DFT (LDA) predicts that rhombohedral LaSb5O12 (R-3m) ((0001) biaxial strain, ε = +0.5%) has an electron effective mass of 1.22 m₀. Experiment gives GaN (F-43m) a band gap of 3.3 eV (cubic). mBJ predicts that zinc-blende GaN (F-43m) has a theoretical minimum direct band gap of 2.705 eV. GFN1-xTB (tight binding) predicts that In5P3As2 (Cm) (-1.5% uniaxial strain along [001]) has a strain energy per atom of 1.321 meV atom⁻¹ and a uniaxial stress σ (positive in tension) of -1.043 GPa. When unstrained SrTiO3 (cubic perovskite, Pm-3m) is measured, the smallest direct gap is 3.77 eV (single crystal, 300 K, spectroscopic ellipsometry). DFT-r2SCAN gives orthorhombic strontium titanate (SrTiO3) (Amm2) ((010) biaxial strain, ε = -1%) a theoretical minimum direct band gap of 2.580 eV. MACE-MPA-0 (machine-learned potential) gives rhombohedral HgCuC2O6 (R-3) a frequency of the lowest Γ-point optical mode (negative values denote imaginary frequencies) of 84.74 cm-1. RPBE gives cubic iron monosilicide (FeSi) (Fm-3m) (remark: not the ground state) an average volume per atom of 13 Å3/atom. PBE+U predicts that orthorhombic LuGdRu2C4 (Pmma) has an a of 7.534 Å, a unit-cell parameter b of 4.760 Å and a c-axis length of 6.086 Å. GLLB-SC predicts that PbGe3Se4 (Pm) (-1.5% biaxial strain in the (001) plane) has a directionally averaged hole effective mass (harmonic mean) of 0.441 m₀. In the lab, Ga2PAs (alloy, F-43m) shows a band gap of 2.0 eV (300 K). HSE06@PBE predicts that Ga2PAs (Cm) has a theoretical VBM–CBM gap of 1.6 eV. DFT-r2SCAN gives monoclinic HfZrTi2O8 (P2) (+1% uniaxial strain parallel to [010]) an a of 4.755 Å, a unit-cell parameter b of 5.692 Å, a c-axis length of 5.036 Å, a volumetric mass density of 6.012 g/cm³, a mean nearest-neighbour distance of 1.917 Å and a d_min(Zr–first shell) of 2.042 Å. DFT-PBEsol gives tetragonal KFe2As2 (I4/mmm) a net magnetic moment μ of 0.3 μB/atom. DFT-PBEsol predicts that monoclinic Ga2Al2PSb3 (Pm) (remark: without LO-TO splitting) has a top zone-centre optical mode of 400 cm-1. optB88-vdW gives Li2NbBiO6 (R3) (+4.5% biaxial strain in the (0001) plane) a theoretical minimum direct band gap of 0.921 eV. PET-OMAD-S (machine-learned potential) gives orthorhombic In2AlAsSb2 (Imm2) (pressurized to 3 GPa) an average volume per atom of 29 Å3/atom. Experimentally, unstrained TlTaS3 (Pnma) has a volume of 22.97 Å³/atom (diffraction). DFT-PBEsol predicts that orthorhombic TlTaS3 (Pnma) (+0.75% uniaxial strain parallel to [100]) has an average volume per atom of 22 Å3/atom. When VO2 (P21/c) is measured, the volume is 9.79 Å³/atom (diffraction). DFT-PBEsol predicts that CaCl2-type vanadium dioxide has an average volume per atom of 10 Å3/atom. PET-OMAD-S (machine-learned potential) gives trigonal NbW (P3m1) an average volume per atom of 17 Å3/atom. DFT-PBE gives orthorhombic YSc2N3 (Cmcm) (-2.25% uniaxial strain parallel to [010]) a theoretical minimum direct band gap of 0.547 eV. DFT-PBE predicts that trigonal titanium dioxide (TiO2) (P3221) ((0001) biaxial strain, ε = +0.8%) has a strain energy per atom of 0.443 meV atom⁻¹ and a mean in-plane normal stress in the tension-positive convention of 0.543 GPa. DFT-PBE gives Ta2NbSi6 (C222) an a of 4.810 Å, a unit-cell parameter b of 8.335 Å, a c-axis length of 6.606 Å, a volumetric mass density of 7.816 g/cm³, a mean nearest-neighbour distance of 2.585 Å and a d_min(Si–first shell) of 2.569 Å. PET-OMat-S (machine-learned potential) gives hexagonal TaCrAlC (P63mc) an E_f of -0.3 eV per atom. As measured, GaSe (P63/mmc) has a smallest direct gap of 1.97 eV (powder, diffuse reflectance). r²SCAN+D3(BJ) gives beta-GaSe (P63/mmc) a theoretical minimum direct band gap of 1.361 eV. DFT-r2SCAN predicts that rhombohedral Mg2Zn3Se2Te3 (R3m) has an average volume per atom of 28 Å3/atom. rev-vdW-DF2 gives trigonal TaWSe2Te2 (P3m1) a N(E) within ~0.2 eV of E_F of 0.530 states/eV per atom. r²SCAN+rVV10 gives rhombohedral Co3Au3Sn2 (R-3m) (remark: doubtful: it includes the strain energy of another functional's geometry) an E_f of 0.2 eV per atom. When CsCl (Pm-3m) is measured, the shear modulus is 10.1 GPa, the Young's modulus is 25 GPa, the C11 is 36.44 GPa (single crystal, 298 K), the C12 is 8.82 GPa (CsCl type, single crystal, 298 K) and the C44 is 8.04 GPa (CsCl type, single crystal, 298 K, adiabatic). DFT-PBEsol gives α-cesium chloride a shear modulus (VRH average) of 10.85 GPa, a Hill-averaged Young's modulus of 27.25 GPa, a C11 of 37.63 GPa, a C12 of 9.04 GPa and a C44 of 9.02 GPa. As measured, unstrained MgSiO3 (enstatite, Pbca) has a band gap of 8.8 eV (300 K, normal-incidence specular reflectance). PBE0@PBE predicts that LiNbO3-type magnesium metasilicate ((0001) biaxial strain, ε = +1.2%) has a theoretical VBM–CBM gap of 7.4 eV. DFT-PBEsol predicts that orthorhombic HfTiN (Cmmm) (+2.4% uniaxial strain parallel to [001]) has an average volume per atom of 14 Å3/atom. DFT-PBEsol gives monoclinic Pb2Si2CGe3 (Pm) an average volume per atom of 23 Å3/atom. DFT-PBEsol predicts that orthorhombic ZrTeO4 (Cmmm) has an E_f of -2.2 eV per atom. DFT (LDA) gives MnNiB2P2 (Pm) (+2.4% biaxial strain in the (010) plane) a theoretical VBM–CBM gap of 0.0 eV. PBE+D3 predicts that monoclinic copper(II) fluoride (remark: not the ground state; doubtful) has a N(E) within ~0.2 eV of E_F of 0.205 states/eV per atom and a spin polarisation in the vicinity of the Fermi level of -84.22 %.